Calculated properties

AuAlF4 in Cmmm, on the lattice of AgAlF4 | GGA-PBEsol (remark: without LO-TO splitting) | maximum zone-center phonon frequency (no LO-TO splitting) 709 1/cm
MoSSe in Cm, no. 8, (100) in-plane biaxial strain of +1% | SevenNet-l3i5+D3(BJ) (machine-learned potential) | strain-induced change in total energy 2.560 meV per atom | mean in-plane normal stress in the tension-positive convention 2.152 GPa
CsTlSnF6 in P3m1, no. 156 | GW (G₀W₀@PBE) | computed min. direct gap 8.320 eV
MgZnO2 in Cm, -0.75% biaxial strain in the (001) plane | GGA-PBEsol | static dielectric constant 7.5
In2AlP2As in P3m1, no. 156 | PET-OMAD-S (machine-learned potential) | lowest zone-center optical phonon frequency (negative if imaginary) 41.02 1/cm
ordered PbZr0.5Ti0.5O3 in P4/mmm, no. 123, at 4.5 GPa | GGA-PBEsol | (V − V0)/V0 -2.395 %
FeNiO3 in R-3, no. 148, (10-10) in-plane biaxial strain of +2% | GGA-PBE (remark: doubtful) | density of electronic states g(E) within roughly 0.2 eV on either side of the Fermi level 0.565 states/eV per atom | spin polarization ratio near the Fermi energy 30.39 % | strain-induced change in total energy 25.03 meV per atom
InGaAsSb in P3m1 | PET-OMAD-S (machine-learned potential) | second-order elastic constant C44 21.01 GPa
Lu4O3S3 in Cm, no. 8 | revPBE+D3(BJ) (remark: doubtful: it includes the strain energy of another functional's geometry) | E_f -2.69 eV/atom
ZrSnSe4 in I-4, no. 82 | GGA-PBEsol | cell length a 5.754 Å | unit-cell edge length c 10.92 Å | density 4.831 g/cc | average nearest-neighbor distance 2.537 Å | shortest Sn–neighbor distance in the first coordination shell 2.553 Å | maximum first-shell bond length around tin 2.553 Å
B2AlAsSb2 in P3m1, no. 156 | r²SCAN | E_f 0.07 eV/atom
Y2ReO5 in P4/n, no. 85 | GGA-PBE | harmonic average of the effective mass of holes over crystal directions 1.773 m_0
BiTaTe4 in Pmn2_1, no. 31, ε_biax = +1.6% in the (001) plane, all other strains zero | CHGNet 0.3.0+D3(BJ) (machine-learned potential) | strain-induced change in total energy 2.447 meV per atom | mean in-plane normal stress in the tension-positive convention 0.743 GPa
NbAl2 in I4/mmm, no. 139 | GGA-PBEsol | density 5.046 g/cc | average nearest-neighbor distance 2.732 Å | cell length a 3.093 Å | unit-cell edge length c 10.10 Å | average distance from the Nb site to its 14 nearest neighbors 2.952 Å
CsAlSiO4 in P63 | mBJ (remark: doubtful) | harmonic average of the effective mass of holes over crystal directions 2.181 m_0
rubidium niobate in Amm2, no. 38, same cell size and shape as KNbO3 | GGA-PBEsol | lowest zone-center optical phonon frequency (negative if imaginary) -38.03 1/cm | ⟨ε∞⟩ 5.818 | polarization-averaged long-wavelength refractive index 2.412
ordered Mg0.75Cd0.125Zn0.125O in P2/m, no. 10, (010) in-plane biaxial strain of +1.5% | GGA-PBEsol | strain-induced change in total energy 4.174 meV per atom | mean in-plane normal stress in the tension-positive convention 4.838 GPa
MgAgAs-type ScAuSn, uniaxial strain ε = -1.5% along [001] | GGA-PBEsol (remark: doubtful: the gap is so narrow that the bands may be crossed or inverted) | computed E_gap 0.09 eV
Si3CO8 in Cmmm | r²SCAN | computed E_gap 2.50 eV
ordered Ba0.5Sr0.5HfO3 in Amm2, no. 38 | rSCAN | volume per atom 14.1 Å³/atom
Ge2SiN4 in Pm, +3.6% shear strain between [001] and [010] | HSE06@PBE | computed min. direct gap 4.383 eV
ordered Mg0.125Zn0.875O in Pm, no. 6, (010) in-plane biaxial strain of +0.8% | GGA-PBE | cell length a 7.828 Å | b-axis length 3.266 Å | unit-cell edge length c 7.828 Å | density 5.075 g/cc | average nearest-neighbor distance 2.003 Å | shortest O–neighbor distance in the first coordination shell 1.983 Å
zinc-blende Si0.5Ge0.5 in F-43m, no. 216 | Tersoff (force field) | ΔE (vs. Cm phase) 0.61 meV per atom
zinc-blende carborundum | MS2 | harmonic average of the effective mass of holes over crystal directions 0.494 m_0; vs experiment: hole mass 0.45 m_e (3C)
2H-tungsten(IV) selenide, (0001) in-plane biaxial strain of +1% | PBE+D3(BJ) | static dielectric constant 13.3; vs experiment: unstrained WSe2 (P63/mmc): static permittivity 9 (along c)
PbSi5C3Ge3 in P3m1, no. 156 | GGA-PBEsol (remark: doubtful) | density of electronic states g(E) within roughly 0.4 eV on either side of the Fermi level 0.271 states/eV per atom
ordered W0.25Mo0.75O3 in Pm, no. 6 | rVV10 | electron band mass 0.95 m_0
La3Co2 in R-3, no. 148, same cell size and shape as La3Ir2 | BLYP | density of electronic states g(E) within roughly 0.4 eV on either side of the Fermi level 1.156 states/eV per atom
ordered In0.5Al0.5YN2 in P3m1, no. 156, (0001) in-plane biaxial strain of -0.5% | CHGNet 0.3.0 (machine-learned potential) | volume per atom 15.9 Å³/atom
tricalcium tungstate in R-3, no. 148, ε_biax = +2% in the (0001) plane, all other strains zero | r2SCAN+rVV10 | computed E_gap 3.55 eV; vs experiment: unstrained Ca3WO6 (P21/c): band gap 3.6 eV (powder, diffuse reflectance)
CuPt-ordered In0.5Al0.5P, at 0.5 GPa | GFN1-xTB (tight binding) | volume per atom 23.6 Å³/atom
WVSe4 in P21/c, no spin | GGA-PBEsol | cell length a 6.526 Å | b-axis length 5.500 Å | unit-cell edge length c 7.043 Å | density 8.164 g/cc | average nearest-neighbor distance 2.461 Å